Within r²SCAN+rVV10, Na3GeSe3 (#14) is found to have a volume of 24.9 Å³/atom.
Within HSE06, TiFeCoAl (#216) is found to have a calculated least direct gap of 1.45 eV.
indium monosulfide (InS) (#194) was studied in optB86b-vdW, where its net magnetic moment equals 0.00 μB/atom.
Ti3VC4 (R-3m) was studied in r²SCAN, where its bulk modulus equals 278 GPa.
Within r²SCAN, the (010) surface of SrPdIn2 (Cmcm) is found to have a surface energy of 0.66 J/m2.
Within r²SCAN, Al2GeTe (I-42d) is found to have a calculated band gap of 1.36 eV.
La2C2Se (#15) was studied in r²SCAN, where its density equals 5.77 g/cm³, its energy above competing phases equals -51 meV/atom, its cohesive energy equals 6.27 eV/atom and its states at Fermi level equals 0.27 per eV per atom.
LiSb3O4I2 (#38) was studied in r²SCAN+rVV10, where its bulk modulus equals 52 GPa.
Within r²SCAN, Ba2ZnGe3 (#69) is found to have a calculated band gap of 0.00 eV.
Sm2Se2S (#62) was studied in r²SCAN+rVV10, where its bulk modulus equals 73 GPa.
Within r²SCAN, Ag8Cd16Al7HfO32 (I-42m) is found to have a formation energy of -1.65 eV/atom.
A dilute Re solute in C49 HfSi2 (Cmcm) was studied in r²SCAN, where its heat of solution of Re equals 1.24 eV, its heat of solution of Re at saturation equals 2.40 eV and its change of volume by one atom of Re equals -6.1 Å³.
Within r²SCAN+rVV10, Li2Cu3Ge (#166) is found to have an elongation of the equilibrium shape of 1, a flatness of the equilibrium shape of 1.03, a mean surface energy of the equilibrium shape of 1.239 J/m², a formation energy of a 5 nm particle of -0.022 eV per atom and a sphericity of the equilibrium shape of 0.97.
Rh2S3 (Pbcn) was studied in r²SCAN, where its calculated band gap equals 0.46 eV. Measurements on it find a band gap of 0.8 eV (300 K, thermal activation).
ordered GaSb0.5P0.5 (#122) was studied in r²SCAN, where its calculated band gap equals 1.23 eV.
Cu3TaTe4 (P-43m) was studied in r²SCAN+rVV10, where its density equals 7.13 g/cm³, its energy above competing phases equals -70 meV/atom and its cohesive energy equals 4.14 eV/atom.